Calculated properties

crystal, symmetry, method, remark, result, measured
Fe15O16, P1, r2SCAN+U, -, max. atomic moment 3.94 μB; magnetization 0.14 T; E(lowest non-FM order) − E(FM) -58 meV per magnetic atom, -
Mo3V6Ti, P21/m, DFT (r2SCAN), -, max. atomic moment 0.89 μB; magnetization 0.00 T; Fermi-level spin polarization magnitude 0.00 %; E(lowest non-FM order) − E(FM) -13 meV per magnetic atom, -
ε-Fe3Ge, -, DFT (r2SCAN), -, max. atomic moment 2.66 μB; magnetization 1.82 T; Fermi-level spin polarization magnitude 25 %; E(lowest non-FM order) − E(FM) 66 meV per magnetic atom, "ordered moment = 2 μB (hexagonal kagome, Mn3Sn type, for Fe), saturation moment per atom = 1.43 μB (Ni3Sn type)"
Pd6FeTi, P4/mmm, r2SCAN+rVV10, the magnetic order is undecided, max. atomic moment 3.64 μB; magnetization 0.47 T; Fermi-level spin polarization magnitude 20 %; E(lowest non-FM order) − E(FM) 6 meV per magnetic atom, -
VSe5, P-1, r2SCAN+rVV10, -, max. atomic moment 1.22 μB; magnetization 0.00 T; E(lowest non-FM order) − E(FM) -100 meV per magnetic atom, -
NiMgSiO4 olivine, -, r2SCAN+U, -, max. atomic moment 1.72 μB; magnetization 0.00 T; E(lowest non-FM order) − E(FM) -10 meV per magnetic atom, -
Mn3CoSi4, R3, DFT (r2SCAN), -, max. atomic moment 2.11 μB; magnetization 0.79 T; Fermi-level spin polarization magnitude 57 %; E(lowest non-FM order) − E(FM) 34 meV per magnetic atom, -
Cu2FeGeS4, Pmn21, DFT (r2SCAN), -, max. atomic moment 3.21 μB; magnetization 0.00 T; E(lowest non-FM order) − E(FM) -8 meV per magnetic atom, "Cu2FeGeS4 (I-42m): ordered moment = 3.5 μB (for Fe, give or take 0.3, at 4.2 K, by neutron diffraction, on a powder)"
FeMg30CaO32, P4/mmm, r2SCAN+U, the magnetic order is undecided, max. atomic moment 3.37 μB; magnetization 0.08 T; E(lowest non-FM order) − E(FM) 0.0 meV per magnetic atom, -
TiGd4O4Se4, C2/m, DFT (r2SCAN), the magnetic order is undecided, max. atomic moment 6.85 μB; magnetization 0.00 T; E(lowest non-FM order) − E(FM) -4 meV per magnetic atom, -
W5Li7O16, Cm, r2SCAN+U+rVV10, the magnetic order is undecided, max. atomic moment 0.17 μB; magnetization 0.04 T; E(lowest non-FM order) − E(FM) 0.0 meV per magnetic atom, -
Co2Mg3La4, P2/m, DFT (r2SCAN), the magnetic order is undecided, max. atomic moment 1.31 μB; magnetization 0.00 T; Fermi-level spin polarization magnitude 0.00 %; E(lowest non-FM order) − E(FM) -4 meV per magnetic atom, -
RuSb2O6, P42/mnm, DFT (r2SCAN), the magnetic order is undecided, max. atomic moment 0.14 μB; magnetization 0.02 T; Fermi-level spin polarization magnitude 86 %, -
Al2CoMn2B2, Cmmm, DFT (r2SCAN), -, max. atomic moment 2.33 μB; magnetization 0.00 T; Fermi-level spin polarization magnitude 0.00 %; E(lowest non-FM order) − E(FM) -56 meV per magnetic atom, -
CrPt5, Cmmm, r2SCAN+rVV10, -, max. atomic moment 2.95 μB; magnetization 0.00 T; Fermi-level spin polarization magnitude 0.00 %; E(lowest non-FM order) − E(FM) -24 meV per magnetic atom, -
Ni7Ge, Fm-3m, DFT (r2SCAN), -, max. atomic moment 0.88 μB; magnetization 0.51 T; Fermi-level spin polarization magnitude 68 %; E(lowest non-FM order) − E(FM) 33 meV per magnetic atom, -
Pr4SnBi2, I-42d, r2SCAN+rVV10, 4f moments left out; the magnetic order is undecided, max. atomic moment 0.20 μB; magnetization 0.09 T; Fermi-level spin polarization magnitude 35 %; E(lowest non-FM order) − E(FM) 3 meV per magnetic atom, -
1T-VCl2, P-3m1, r2SCAN+rVV10, -, max. atomic moment 2.42 μB; magnetization 0.00 T; E(lowest non-FM order) − E(FM) -57 meV per magnetic atom, -
FeMgGe, P4/nmm, r2SCAN+rVV10, the magnetic order is undecided, max. atomic moment 2.67 μB; magnetization 0.61 T; Fermi-level spin polarization magnitude 8 %; E(lowest non-FM order) − E(FM) 7 meV per magnetic atom, -
TmCrO3, Pnma, DFT (r2SCAN), 4f moments left out, max. atomic moment 2.34 μB; magnetization 0.00 T; E(lowest non-FM order) − E(FM) -28 meV per magnetic atom, "ordered moment = 2.58 μB (for Cr, 4.2 K)"
VSCl, I-4m2, DFT (r2SCAN), -, max. atomic moment 1.73 μB; magnetization 0.38 T; E(lowest non-FM order) − E(FM) 28 meV per magnetic atom, -
Ce5N4F, C2/m, DFT (r2SCAN), -, max. atomic moment 0.74 μB; magnetization 0.00 T; Fermi-level spin polarization magnitude 0.00 %, -
Nb2LiO5, P21/c, r2SCANh, -, max. atomic moment 0.36 μB; magnetization 0.00 T; E(lowest non-FM order) − E(FM) -1 meV per magnetic atom, -
Ba2CoSe3O9, P-1, r2SCAN+U, -, max. atomic moment 2.60 μB; magnetization 0.00 T; E(lowest non-FM order) − E(FM) -1 meV per magnetic atom, -
CeTiGe, I4/mmm, DFT (r2SCAN), -, max. atomic moment 1.16 μB; magnetization 0.51 T; Fermi-level spin polarization magnitude 66 %; E(lowest non-FM order) − E(FM) 44 meV per magnetic atom, -
In3Ba7O2, I4/mmm, r2SCAN+rVV10, -, max. atomic moment 0.57 μB; magnetization 0.00 T; Fermi-level spin polarization magnitude 0.00 %; E(lowest non-FM order) − E(FM) -6 meV per magnetic atom, -
Co3Ta2Si, P63/mmc, DFT (r2SCAN), the magnetic order is undecided, max. atomic moment 0.08 μB; magnetization 0.06 T; Fermi-level spin polarization magnitude 12 %; E(lowest non-FM order) − E(FM) 0.0 meV per magnetic atom, -
Dy4AlS2, Cmcm, DFT (r2SCAN), 4f moments left out; the magnetic order is undecided, max. atomic moment 0.04 μB; magnetization 0.03 T; Fermi-level spin polarization magnitude 7 %, -
Sr2MnCO3F5, P21/c, r2SCAN+U, the magnetic order is undecided, max. atomic moment 3.34 μB; magnetization 0.29 T; E(lowest non-FM order) − E(FM) 0.0 meV per magnetic atom, -
NiBF5, C2/c, DFT (r2SCAN), -, max. atomic moment 1.71 μB; magnetization 0.00 T; E(lowest non-FM order) − E(FM) -15 meV per magnetic atom, -
NdScSi, I4/mmm, DFT (r2SCAN), 4f moments left out, max. atomic moment 0.25 μB; magnetization 0.16 T; Fermi-level spin polarization magnitude 44 %; E(lowest non-FM order) − E(FM) 13 meV per magnetic atom, -
NiBa2TeO6, R-3m, DFT (r2SCAN), -, max. atomic moment 1.61 μB; magnetization 0.00 T; E(lowest non-FM order) − E(FM) -22 meV per magnetic atom, -